First-principles data

gadolinium oxytelluride (Gd$_2$O$_2$Te) in No. 139 was studied in HSE, where its calculated band gap equals 2.0 eV.

Within r2SCANh, BiGeTe3 in P-31m is found to have a calculated band gap of 1.1 eV.

Within r2SCAN+rVV10, Br$_8$CdTl$_6$ in No. 225 is found to have a calculated band gap of 2.5 eV.

FeGeMn in No. 164 was studied in r²SCAN, where its calculated band gap equals 0.0 eV.

Within r²SCAN, ErPt$_5$ in No. 191 (remark: 4f levels left out) is found to have a calculated band gap of 0.0 eV.

Al$_3$LaPt in No. 107 was studied in r²SCAN, where its calculated band gap equals 0.0 eV.

Within HSE, AlO$_3$V in No. 161 is found to have a calculated band gap of 2.9 eV.

Within DD-r2SCANH with spin-orbit coupling, CsPt$_2$Se$_3$ in No. 166 is found to have a calculated band gap of 1.6 eV.

Na23Ba6Ag in Fm-3m was studied in HSE, where its calculated band gap equals 0.0 eV.

Within HSE, RhSbSe in No. 198 is found to have a calculated band gap of 1.2 eV.

Experimentally, Cl6Pb4S (Pb4SeBr6 type, Imm2) has an optical gap of 2.5 eV (reflection spectra). Cl$_6$Pb$_4$S in No. 8 was studied in HSE, where its calculated band gap equals 3.1 eV.

Within r²SCAN, Hf$_2$Sc$_3$Si$_4$ in No. 92 is found to have a calculated band gap of 0.0 eV.

Fe7InN2 in Fm-3m was studied in r²SCAN, where its calculated band gap equals 0.0 eV.

CdITe in No. 12 was studied in evGW0, where its calculated band gap equals 2.3 eV.

BaCuBr3 in Pnma was studied in HSE, where its calculated band gap equals 3.5 eV.

Within HSE06+D3, ordered Hg$_{0.75}$Cd$_{0.25}$Se in No. 31 is found to have a calculated band gap of 0.3 eV.

Within r2SCAN+rVV10, BaCaNa in No. 74 is found to have a calculated band gap of 0.0 eV.

As measured, TlGaSe2 (C2/c) has a band gap of 1.93 eV. Within HSE, TlGaSe2 in I4/mcm is found to have a calculated band gap of 0.9 eV.

Within GW (G0W0@r2SCAN), BaCaMoO$_6$Sr in No. 216 (start: r²SCAN) is found to have a calculated band gap of 3.9 eV.

Within HSE, B$_2$C$_2$Mg in No. 140 is found to have a calculated band gap of 1.5 eV.

Within HSE, pyrochlore Lu$_2$O$_7$Zr$_2$ in No. 227 is found to have a calculated band gap of 4.0 eV.

Measurements on CuGaSe1.5S0.5 (alloy, I-42d) find a band gap of 1.87 eV (experimental value quoted from Samanta). ordered CuGaSe$_{1.5}$S$_{0.5}$ in No. 5 was studied in DD-r2SCANH with spin-orbit coupling, where its calculated band gap equals 1.5 eV.

Sr16Ge7RuO32 in P1 was studied in r2SCANh, where its calculated band gap equals 2.5 eV.

In experiments on GeTe (R3m), the optical gap is 0.5 eV. α-GeTe in R3m was studied in HSE06 with spin-orbit coupling, where its calculated band gap equals 0.6 eV.

Within HSE, Y7ScO12 in C2/c is found to have a calculated band gap of 5.5 eV.

Mg$_{26}$NiSe$_{27}$ in No. 225 was studied in B3LYP, where its calculated band gap equals 2.5 eV.

Within HSE, Ag$_8$Te$_6$Zr in No. 148 is found to have a calculated band gap of 0.5 eV.

C$_4$O$_2$S$_4$ in No. 14 was studied in an optimally tuned hybrid, where its calculated band gap equals 4.8 eV.

As$_8$Ge$_7$MnTe$_{20}$ in No. 1 was studied in HSE, where its calculated band gap equals 0.7 eV.

Within r2SCAN+rVV10, Ba(IO3)2·H2O in C2/c is found to have a calculated band gap of 4.2 eV.

CGe$_7$Mg$_{16}$N$_{32}$Si$_8$ in No. 1 was studied in r2SCANh, where its calculated band gap equals 3.5 eV.

Within HSE, Ba5MgIr4O18 in P1 is found to have a calculated band gap of 2.2 eV.